Calculations on monoclinic TeSe4 (space group #9) with r2SCAN+D4 yield a computed energy band gap of 0.84 eV. In the lab, Te0.2Se0.8 (alloy, P3121) shows a band gap of 1.53 eV (film, transmittance and reflectance). Calculations on Zn29SiTe24S6 (space group P1) with HSEsol yield a net spin moment of 0.00 μB/atom.